Crystal & Space group & experimental value & Method & Remark & Result \\
\hline
MnPF6I & #74 & - & DFT-HSE06 & - & magnetic moment 0.00 μB/atom \\
InAuPdGd & #166 & - & DFT-r2SCAN & - & bulk modulus K 94 GPa \\
LaLiO2 & #129 & - & DFT-r2SCAN & - & magnetic moment 0.00 μB/atom \\
SnSrBa2N & #123 & - & DFT-PBEsol & the magnetic order is undecided & magnetic moment 0.06 μB/atom \\
Tl3GaF6 & C2/c & - & DFT-PBE & - & magnetic moment 0.00 μB/atom \\
Ba2Al6S11 & P1 & - & DFT-r2SCAN & - & calculated density 2.92 g/cm³; decomposition energy ΔE_d (compound minus competing phases) 35 meV atom⁻¹; cohesive energy 4.63 eV/atom \\
Zr2ZnN2Cl4 & #25 & - & r2SCAN+rVV10 & - & magnetic moment 0.00 μB/atom \\
Pb2ThKrO4 & P4/mmm & - & r2SCAN+rVV10 & - & calculated density 7.64 g/cm³; cohesive energy 5.20 eV/atom \\
yttrium fluoride & #221 & YF3 (Pnma): formation enthalpy -1720 kJ/mol (298 K, thermochemical tables) & r2SCAN+rVV10 & - & formation energy from the elements -4.38 eV/atom \\
Li3MgNi2O6 & C2/m & - & r2SCAN+U & - & volume 8.2 Å3/atom \\
PuCm2O5 & R-3m & - & DFT-HSE06 & - & calculated lowest direct bandgap 3.16 eV \\
CuSrSi2O6 & #83 & - & DFT-r2SCAN & - & calculated density 3.65 g/cm³; decomposition energy ΔE_d (compound minus competing phases) 62 meV atom⁻¹; cohesive energy 5.84 eV/atom \\